Crystal & Symmetry & Case & Functional & Remark & Result & experiment \\
\hline
MgHgZn$_{2}$Te$_{4}$ & I-4 & Ga on the Hg site ($\mathrm{Ga_{Hg}}$), 1-in-4 replacement & r²SCAN & doubtful & net magnetic moment of the simulation cell (spin only) 0.500 Bohr magnetons; maximum local spin moment 0.135 Bohr magnetons & - \\
Nb$_{3}$W$_{6}$TaMo$_{2}$ & Immm & - & HSE06 & - & formation energy from the elements -0.08 eV/atom & - \\
CaRhZn & Pnma & (010) surface, 4.4 Å film & SevenNet-0 (machine-learned potential) & - & E$_{surf}$ 0.79 J/m^2 & - \\
TaPtSe2Te2 & P-3m1 & Bi substituting for Se, 1 in 8 & r²SCAN & - & electronic density of states near the Fermi level (within about 0.4 eV) 0.392 states/eV per atom & - \\
Ta2NbCN2 & P3m1 & P substituting for N (next to 6 Ta), 1 in 8 & r²SCAN & - & energy of substitution 2.82 eV & - \\
InSe$_{2}$ & - & neutral vacancy on the In sublattice ($\mathrm{V_{In}}$) in a sheet, 24-atom supercell, In-rich conditions & LDA & doubtful: it includes the strain energy of another functional's geometry & formation energy E$_{f}$ 3.45 eV & - \\
HPbOI & C2/m & atomically thin sheet, 2L & LDA & - & electron affinity 3.93 eV & - \\
Ag$_{2}$ClBr(1 1 0) surface & I-42d & 10.6 Å thick & r²SCAN & - & E$_{surf}$ 0.10 J/m^2 & - \\
FePtPdCu & I-4m2 & Co on the Pd site ($\mathrm{Co_{Pd}}$), 1-in-8 replacement & r2SCAN+rVV10 & - & electronic density of states near the Fermi level (within about 0.4 eV) 0.413 states/eV per atom; spin polarisation of the electronic states near the Fermi level -40.97 %; net magnetic moment of the simulation cell (spin only) 33.11 Bohr magnetons; maximum local spin moment 3.450 Bohr magnetons & - \\
Ta5Mo & C2/m & (100) surface, 19.6 Å film & MVS & - & electronic density of states near the Fermi level (within about 0.2 eV) 0.793 states/eV per atom & - \\
KGaSe$_{2}$(0 0 1) surface & C2/c & 16.1 Å thick & PBEsol & - & valence band maximum below the vacuum level 5.37 eV & - \\
Fe$_{4}$Pt$_{3}$Pd$_{2}$(1 0 0) surface & C2/m & 8.0 Å thick & vdW-DF-cx & doubtful & spin polarisation of the electronic states near the Fermi level -69.87 % & - \\
Rb$_{2}$TeAt$_{6}$ & I4/m & neutral antisite At on the Te sublattice ($\mathrm{At_{Te}}$), 36-atom host supercell & HSE06 & doubtful & theoretical largest energy gap near the Fermi level 0.719 eV & - \\
Sr$_{2}$Zn$_{6}$Ga$_{3}$(10-10) surface & P-62m & 13.3 Å thick & r²SCAN & - & vacuum work function 3.24 eV & - \\
Mg3Pb3P2TeO14 & P321 & Ti substituting for P, 1 in 4 & r²SCAN & - & net magnetic moment of the simulation cell (spin only) 1 Bohr magnetons; maximum local spin moment 0.185 Bohr magnetons & - \\
MgSc3Fe2 & P4/mmm & (110) surface, 4.4 Å film & PET-OMat-S (machine-learned potential) & - & E$_{surf}$ 1.08 J/m^2 & - \\
NbRh & P4/mmm & - & PET-OMAD-S (machine-learned potential) & - & mean atomic volume 15.3 Å³/atom & volume 15.38 Å³/atom (diffraction) \\
In$_{5}$Al(1 0 0) surface & Cmmm & 10.1 Å thick & HSE06 & doubtful & vacuum work function 3.80 eV & - \\
MnTiVSe4 & P1 & Hf substituting for Ti, 1 in 4 & HSE06 & - & unit-cell parameter a 7.171 Å; b lattice parameter 7.350 Å; cell length c 7.359 Å; mean distance between the dopant and its 6 nearest neighbours 2.666 Å; relative change in mean atomic volume 1.782 % & - \\
K$_{2}$MnF$_{5}$ (potassium pentafluoromanganate(III)) & P4/mmm & - & r²SCAN & not the ground state & formation energy from the elements -3.01 eV/atom & - \\
UNi$_{4}$Sn & F-43m & Pb on the Sn site ($\mathrm{Pb_{Sn}}$), 1-in-4 replacement & PBEsol & doubtful & electronic density of states near the Fermi level (within about 0.4 eV) 1.492 states/eV per atom; net magnetic moment of the simulation cell (spin only) 3.718 Bohr magnetons & - \\
Sn3GeSi2 & Cm & (010) surface, 4.2 Å film, hydrogen-capped & r²SCAN & - & electron affinity 3.02 eV & - \\
Ga$_{6}$Te$_{4}$SeS & Cm & atomically thin sheet, 2L & N12 & doubtful & valence band maximum below the vacuum level 5.05 eV & - \\
LN-type zinc metatitanate & - & Ta on the Ti site ($\mathrm{Ta_{Ti}}$), 1-in-14 replacement & BEEF-vdW & doubtful: it includes the strain energy of another functional's geometry & energy of substitution 1.31 eV & - \\
Mg$_{2}$HgZn$_{2}$Te$_{5}$(1 0 0) surface & Imm2 & 6.7 Å thick & PBEsol & - & valence band maximum below the vacuum level 5.30 eV & - \\
Ta4CdRh11 & Ama2 & far pair & r²SCAN & - & shortest Cd–Cd distance 4.811 Å & - \\
Ti$_{4}$SiC$_{2}$ & Cmcm & - & r²SCAN & - & formation energy from the elements -0.92 eV/atom & - \\
Fe$_{4}$Pd$_{3}$Ni(0 1 0) surface & C2/m & 6.8 Å thick & r2SCAN+rVV10 & - & vacuum work function 4.31 eV & - \\
Hf$_{6}$VBi$_{2}$ & P31m & Sn on the Bi site ($\mathrm{Sn_{Bi}}$), 1-in-6 replacement & HSE12s & - & electronic density of states near the Fermi level (within about 0.4 eV) 0.621 states/eV per atom & - \\
Ni$_{2}$MnGa(1 0 0) surface & I4/mmm & 7.5 Å thick & MS0 & - & vacuum work function 4.44 eV & - \\
Tl$_{2}$S$_{2}$Te(1 1 0) surface & Cmc2$_{1}$ & 5.9 Å thick & HSE06 & - & theoretical direct gap E$_{g}$,dir 2.235 eV & - \\
LaYCu$_{4}$Si$_{4}$ & Cmmm & - & HSE12s & - & compression modulus 109 GPa & - \\